Relaxed structures from a DFT study of γ-InSe (R3m) with Ge on 6.25% of the In sites (1.1×10²¹ cm⁻³); bulk layered crystal, periodic array of neutral dopants, site beside 3 Se and 1 In (in its layer's upper half, along z), at the undoped r2SCAN+rVV10 lattice

They can include metastable forms, forms that only their symmetry keeps from distorting, and reference structures, such as a clean host or a free molecule. Many lattices were held, and may come from another functional.

A doped cell (GeIn15Se16), relaxed in r2SCAN+rVV10 on the undoped crystal's lattice:
{"group": "R3m", "cell": {"a": 8.038, "c": 50.504}, "sites": [["Ge", "3a", 0, 0, 0.9964], ["In", "3a", 0, 0, 0.0523], ["In", "3a", 0, 0, 0.4996], ["In", "3a", 0, 0, 0.5548], ["In", "9b", 0.0002, 0.5001, 0.4995], ["In", "9b", 0.1669, 0.3338, 0.8881], ["In", "9b", 0.167, 0.3339, 0.3884], ["In", "9b", 0.1684, 0.3369, 0.3334], ["Se", "3a", 0, 0, 0.1411], ["Se", "3a", 0, 0, 0.2468], ["Se", "3a", 0, 0, 0.6407], ["Se", "3a", 0, 0, 0.7469], ["Se", "9b", 0.0004, 0.5002, 0.1411], ["Se", "9b", 0.0017, 0.5009, 0.6418], ["Se", "9b", 0.0027, 0.5014, 0.746], ["Se", "9b", 0.1668, 0.3336, 0.5799]]}

A doped cell (GeIn15Se16), relaxed in r2SCAN+rVV10 on the undoped crystal's lattice:
{"group": "R3m", "cell": {"a": 8.038, "c": 50.504}, "sites": [["Ge", "3a", 0, 0, 0.5579], ["In", "3a", 0, 0, 0.0548], ["In", "3a", 0, 0, 0.502], ["In", "3a", 0, 0, 0.9995], ["In", "9b", 0.0005, 0.5002, 0.9995], ["In", "9b", 0.1669, 0.3338, 0.3881], ["In", "9b", 0.1669, 0.3338, 0.8326], ["In", "9b", 0.1683, 0.3365, 0.8876], ["Se", "3a", 0, 0, 0.1408], ["Se", "3a", 0, 0, 0.2469], ["Se", "3a", 0, 0, 0.6411], ["Se", "3a", 0, 0, 0.7467], ["Se", "9b", 0.0003, 0.5002, 0.641], ["Se", "9b", 0.0019, 0.5009, 0.2459], ["Se", "9b", 0.003, 0.5015, 0.1417], ["Se", "9b", 0.1668, 0.3336, 0.0799]]}
